Computed values

crystal, space group, case, method, remark, result, experimental value
WSiC2, "Pmn2_1, #31", -, MACE-MPA-0 (machine-learned potential), -, G_VRH 89.36 GPa; VRH Young's modulus 230.4 GPa; polycrystalline Poisson's ratio ν (Hill average) 0.289; longitudinal sound velocity vl (polycrystalline) 5.946 km s⁻¹; polycrystalline shear wave velocity 3.237 km s⁻¹; θD from elastic constants 476.5 K, -
K2S, Fm-3m, "(111) surface, 4.3 Å film", DFT-LDA, -, specific surface energy 0.3 J m⁻², -
CdZnSSe, P3m1, "(11-20) surface, 8.2 Å film", PBE0@PBE, -, calculated minimum direct band gap 3.524 eV, "Cd0.5Zn0.5S0.5Se0.5 (wurtzite, P63mc): band gap = 2.43 eV (film, 300 K, optical transmission)"
ordered SrSe0.5S0.5, "P4/mmm, #123", -, PET-OMat-S+D3(BJ) (machine-learned potential), -, average volume per atom 28 Å3/atom, -
Fe2CoNi, "P4/mmm, #123", -, EAM (force field), -, average volume per atom 11 Å3/atom, -
ordered Hf0.5Zr0.5S2, "P2/m, #10", -, PET-OMat-S (machine-learned potential), doubtful: it includes the strain energy of another functional's geometry, E_form -1.6 eV per atom, -
CaMg2I6, -, "neutral vacancy on the magnesium sublattice (V_Mg) in a sheet, 27 atoms/cell", hybrid DFT (HSE06), doubtful, calculated largest spacing between adjacent energy levels near the Fermi level 2.157 eV, -
SrCaSbI, "P4/mmm, #123", -, PET-MAD-S 1.6+D3(BJ) (machine-learned potential), -, E_form -1.5 eV per atom, -
w-AlN, -, -, mBJ, -, electron band mass 0.33 m_e, -
CdSeO3, "Pnma, #62", "substitutional antimony impurity at the selenium site (Sb_Se), doped with 25% antimony", DFT (PBEsol), -, total magnetization of the cell 1 μ_B; maximum atom-resolved spin moment 0.132 μ_B, -
Hf2ZrSe6, "P-31m, #162", "two-dimensional (2D) nanosheet, 2-layer-thick film", HSE06@PBE, -, CBM depth below vacuum 4.7 eV, -
MoIr3(111), "Pm-3m, #221", slab thickness = 8.9 Å, DFT (PBE), doubtful: it includes the strain energy of another functional's geometry, specific surface energy 2.4 J m⁻², -
TiIrO4(100), "I-4m2, #119", slab thickness = 7.7 Å, vdW-DF2, -, work function 6.3 eV, -
Pb3Si2C3, -, "neutral vacancy on the carbon sublattice (V_C) (site 2 of 3) in a sheet, 32 atoms/cell", DFT (PBE), -, thickness t measured between outermost atomic centres 12.11 Å; mean outward NN displacement Δr around the defect 0.271 Å; largest displacement of a host atom 0.271 Å, -
LaLuZr2O7, "Imma, #74", -, DFT (PBEsol), -, G_VRH 89.40 GPa; VRH Young's modulus 228.8 GPa; max. Γ phonon freq. (computed cell) 761.2 cm-1, -
CaAu2Cd, -, "(110) film, about 7 Å thick", DFT (PBEsol), -, lattice constant a 4.863 Å; cell parameter along the b axis 6.877 Å; average nearest-neighbor distance 2.902 Å; thickness t measured between outermost atomic centres 5.204 Å, -
Ga2S3, R-3, "(11-20) surface, 9.3 Å film", DFT (PBE), "doubtful: the cells may differ in a second way, such as a distortion that only some of them made, so their differences needn't come from the stated change", calculated minimum direct band gap 1.087 eV, bulk Ga2S3 (Cc): band gap = 3.2 eV
CoAgCu, "P3m1, #156", -, PET-OMat-S (machine-learned potential), not the ground state, E_form 0.3 eV per atom, -
HfSnSe2Te2, "Pm, #6", "neutral tin-on-tellurium antisite defect (Sn_Te) (next to 2 Hf and 1 Sn), relative to the pure elements, supercell of 24 atoms", PBE+D3(BJ), -, E_f 0.4 eV, -
alumotantite (AlTaO4), -, "(010) facet, slab thickness = 16.9 Å", MACE-MPA-0 (machine-learned potential), -, specific surface energy 1.1 J m⁻², -
FeSi-type MnSi(001), -, slab thickness = 9.0 Å, RPBE, -, work function 4.0 eV, -
Au2Cu, "P-3m1, #164", "neutral nitrogen interstitial defect (N_i), 27 atoms/cell", DFT (PBE), -, largest displacement of a host atom 0.225 Å, -
Cs2TeSeO8, I-4m2, -, DFT (PBEsol), -, density ρ 3.990 g cm⁻³; average nearest-neighbor distance 1.968 Å; lattice constant a 5.822 Å; c-axis lattice parameter 14.75 Å; average nearest-neighbor distance around Se (CN = 4) 1.659 Å; average nearest-neighbor distance around Te (CN = 4) 1.837 Å, -
PtNiSi2(010), "Pmn2_1, #31", slab thickness = 10.8 Å, PW91, -, DOS near EF (about ±0.2 eV) 0.339 states/eV per atom, -
GeSiN2O, "Cm, #8", "neutral vacancy on the germanium sublattice (V_Ge), biaxial ε∥ = -1.5%, (001) plane in the ordered lattice's basis, cell size 35 atoms", DFT (PBE), doubtful, total magnetization of the cell 2 μ_B, -
Ag2O3, "Fdd2, #43", "neutral vacancy on the silver sublattice (V_Ag), supercell of 30 atoms, under silver-rich conditions", r2SCAN+D3(BJ), doubtful: it includes the strain energy of another functional's geometry, E_f 4.4 eV, -
fcc Rh(001), -, slab thickness = 11.5 Å, PW91, doubtful: it includes the strain energy of another functional's geometry, specific surface energy 2.3 J m⁻², -
TiRh(11-20), "P-6m2, #187", slab thickness = 8.6 Å, DFT (PBEsol), -, specific surface energy 2.0 J m⁻², -
TiNbAl6, "C2/m, #12", -, DFT (PBEsol), -, lattice constant a 9.390 Å; cell parameter along the b axis 3.816 Å; c-axis lattice parameter 7.636 Å, -
RbNaHI(110), "P4mm, #99", slab thickness = 12.3 Å, AM05, -, CBM depth below vacuum 0.9 eV, -
RhPtO4(010), "Cmmm, #65", slab thickness = 6.4 Å, DFT (PBEsol), -, work function 6.6 eV, -
SnSSe, "Cm, #8", "two-dimensional (2D) nanosheet, 1L", PBE+D3(BJ), -, average nearest-neighbor distance 2.632 Å; thickness t measured between outermost atomic centres 3.286 Å; lattice constant a 3.749 Å; cell parameter along the b axis 19.42 Å, -